Computed values

Formula; Symmetry; Case; Method; Remark; IP [eV]; expt.
trigonal ordered In₀.₅Al₀.₅Sb; P3m1; (112̄0) surface plane, d_slab = 9.1 Å; PBE; -; 4.90; -
tetragonal ZrO₂; -; (100) surface plane, d_slab = 7.2 Å; HSE06@PBE; -; 7.07; -
CuPt-ordered Ga₀.₅Al₀.₅As; R3m; (112̄0) surface plane, d_slab = 6.0 Å; HSE06@PBE; -; 5.54; -
CdZnTe2; R3m; (11-20) surface, 4.4 Å film; PBEsol; -; 5.40; -
rhombohedral TaGe₂Sb; R3m; (112̄0) surface plane, d_slab = 3.7 Å; PBEsol; -; 4.91; -
rhombohedral InGaS₃; R3c; (112̄0) surface plane, d_slab = 9.5 Å; PBE; -; 6.33; -
3R-WS2; R3m; sheet, 2 layers; HSE06; doubtful; 5.62; WS2 (R3m): ionisation energy 5.74 eV (film, 1 layer)
alpha-quartz GeO₂; P3₂21; (0001) surface plane, d_slab = 19.0 Å; r²SCAN; -; 8.73; -